DFT results

barium palladium phosphide BaPd<sub>2</sub>P<sub>2</sub> (space group P4/mmm, tetragonal), La incorporated on the Ba sublattice, 25% La by WC → density of electronic states g(E) within roughly 0.4 eV on either side of the Fermi level 0.343 states/eV per atom
LaSi<sub>2</sub>TaO<sub>8</sub> (space group I-4m2, tetragonal) by GGA-PBEsol → cell parameter a 6.864 angstrom, lattice parameter c 5.987 angstrom, calculated density 5.934 g/cm³, average nearest-neighbor distance 1.744 angstrom, mean Si–neighbor distance (4 nearest neighbors) 1.648 angstrom
VCr2O6 (space group P42/mnm), (001) surface, 8.6 Å film by GGA-PBEsol → net magnetization 0.56 Bohr magnetons per atom
Li4NH (space group I41/a), (110) surface, 6.8 Å film by PBE+D2 → ionization potential 3.35 eV
zinc telluride ZnTe (space group F-43m, cubic), (110) surface, 10.7 Å film by LDA+U → electron affinity χ 3.67 eV; vs measured: ZnTe (F-43m): electron affinity 3.53 eV
chalcopyrite MgSiAs2 (space group I-42d) by r²SCAN → calculated density 3.592 g/cm³, average nearest-neighbor distance 2.424 angstrom, cell parameter a 5.911 angstrom, lattice parameter c 10.70 angstrom, mean Si–neighbor distance (4 nearest neighbors) 2.360 angstrom; vs measured: a = 5.908, c = 10.6 Å
calcium fluoride CaF<sub>2</sub> (space group Fm-3m, cubic), S incorporated on the F sublattice, 1 in 16 by GGA-PBE → net magnetic moment of the simulation cell (spin only) 1 μB, largest local spin magnetic moment μ<sub>spin</sub> 0.820 μB
titanium oxide TiO<sub>2</sub> (space group I4/mmm, tetragonal), Cl incorporated on the O sublattice (2-fold site), 6.25% Cl by GGA-PBE → calculated width of the largest electronic gap close to E<sub>F</sub> 1.520 eV, calculated HOMO-LUMO energy gap ΔE<sub>HL</sub> 0.000 eV; vs measured: undoped TiO2 (phase not stated): band gap 3.2 eV (bulk)
tin zinc oxide Sn<sub>3</sub>ZnO<sub>4</sub> (space group Pmm2, orthorhombic) by PBE+D3(BJ) → cell parameter a 3.812 angstrom, length of lattice vector b 7.771 angstrom, lattice parameter c 4.703 angstrom
trigonal Te (space group P3<sub>1</sub>21, trigonal), (0001) surface, 9.9 Å film by MS2 (remark: doubtful: it includes the strain energy of another functional's geometry) → surface energy σ 0.41 J m⁻²
hafnium titanium nitride HfTiN<sub>2</sub> (space group P-6m2, hexagonal), (11-20) surface, 9.1 Å film by RPBE (remark: doubtful: it includes the strain energy of another functional's geometry) → surface energy σ 2.37 J m⁻²
fcc Pd, neutral interstitial N atom, 27-atom cell, from the pure elements by revPBE (remark: doubtful: it includes the strain energy of another functional's geometry) → formation enthalpy 2.39 eV
GeSSe (space group P3m1, trigonal), nanosheet, 4 layers by LDA (remark: doubtful) → work function 6.05 eV
lonsdaleite Si, (0001) surface, 15.8 Å film, hydrogen-capped by HSE06@PBE → calculated minimum direct band gap 1.937 eV; vs measured: bulk Si (Fd-3m): smallest direct gap 3.4 eV (298 K, at Γ)
MoAsI (space group R3m, rhombohedral), nanosheet, 3 layers by PBE+D3(BJ) → cleaving energy 1.17 J m⁻²
pyrite-type MgTe2 (space group Pa-3), (111) surface, 8.2 Å film by HSE (remark: doubtful: the step to a band edge, which was taken from another method's bands, may not hold here) → calculated bandgap 0.00 eV
ZrNb<sub>3</sub>Si<sub>2</sub>C<sub>6</sub> (space group P3m1, trigonal), N incorporated on the C sublattice (site 3 of 6), 1 in 18 by MACE-MPA-0 (machine-learned potential) → substitution energy -1.84 eV
Ga<sub>2</sub>AsN (space group Cm, monoclinic), (010) surface, 5.3 Å film by GGA-PBE → electron affinity χ 4.11 eV
rutile-type WO<sub>2</sub> by AM05 → density of electronic states g(E) within roughly 0.2 eV on either side of the Fermi level 0.288 states/eV per atom
L12 LuGa<sub>3</sub>, (111) surface, 9.6 Å film by GGA-PBEsol → surface energy σ 1.15 J m⁻²
tantalum niobium oxide TaNbO<sub>5</sub> (space group P-1, triclinic) by GGA-PBEsol → formation energy from the elements -2.79 eV/atom
hafnium tin molybdenum sulfide HfSnMoS<sub>6</sub>, nanosheet by GGA-PBEsol → average nearest-neighbor distance 2.449 angstrom, geometric thickness (center to center of the outermost atoms) 2.829 angstrom, cell parameter a 6.231 angstrom, mean Sn–neighbor distance (6 nearest neighbors) 2.596 angstrom, mean Mo–neighbor distance (6 nearest neighbors) 2.416 angstrom
D0a Cu<sub>3</sub>Al, (100) surface, 8.5 Å film by LDA → density of electronic states g(E) within roughly 0.2 eV on either side of the Fermi level 0.404 states/eV per atom
PtPdSi2 (space group Pmn21) by GGA-PBE → density of electronic states g(E) within roughly 0.4 eV on either side of the Fermi level 0.253 states/eV per atom
tin sulfide SnS<sub>2</sub> (space group Fd-3m, cubic) by GGA-PBE → cell volume per atom 24.3 Å³ per atom
gold indium telluride AuInTe<sub>2</sub> (space group R3m, rhombohedral), Br incorporated on the Te sublattice (next to 3 Au and 1 In), 1 in 14 by GGA-PBEsol → density of electronic states g(E) within roughly 0.4 eV on either side of the Fermi level 0.228 states/eV per atom
GeCSi<sub>6</sub> (space group Cm, monoclinic), (010) surface, 7.3 Å film by r²SCAN → surface energy σ 1.34 J m⁻²
WMoS<sub>3</sub>Te (space group P3m1, trigonal), neutral W-on-Mo antisite defect (site 2 of 2), 48-atom cell, from the pure elements by PBE+D3(BJ) → formation enthalpy 0.15 eV
sodium lithium chloride NaLiCl<sub>2</sub> (space group P4/mmm, tetragonal) by PET-OMAD-S+D3(BJ) (machine-learned potential) → C44 16.83 GPa, polycrystalline Poisson's ratio ν (Hill average) 0.236, longitudinal acoustic velocity (polycrystalline average) 5.196 km s⁻¹, transverse acoustic velocity v<sub>T</sub> in polycrystalline form 3.055 km s⁻¹, Debye temperature Θ<sub>D</sub> from the average sound velocity 381.6 K
chalcopyrite-type ZnGeP<sub>2</sub>, neutral P vacancy defect, 32-atom cell by HSE (remark: doubtful: the moment doesn't fit the electron count, so bands are partly filled on this k-mesh) → calculated width of the largest electronic gap close to E<sub>F</sub> 0.905 eV, calculated HOMO-LUMO energy gap ΔE<sub>HL</sub> 0.000 eV, net magnetic moment of the simulation cell (spin only) 0.764 μB, largest local spin magnetic moment μ<sub>spin</sub> 0.116 μB; vs measured: undoped ZnGeP2 (I-42d): band gap 2.2 eV
Na3As-type Na<sub>3</sub>Sb, (10-10) surface, 4.6 Å film by r²SCAN → ionization potential 2.81 eV; vs measured: Na3Sb (P63/mmc): ionisation energy 3.1 eV (film, photoelectric threshold energy, photoemission threshold)
Cd<sub>2</sub>AsP<sub>3</sub> (space group C2, monoclinic) by PET-OMAD-S (machine-learned potential) → transverse acoustic velocity v<sub>T</sub> in polycrystalline form 2.258 km s⁻¹, Debye temperature Θ<sub>D</sub> from the average sound velocity 265.5 K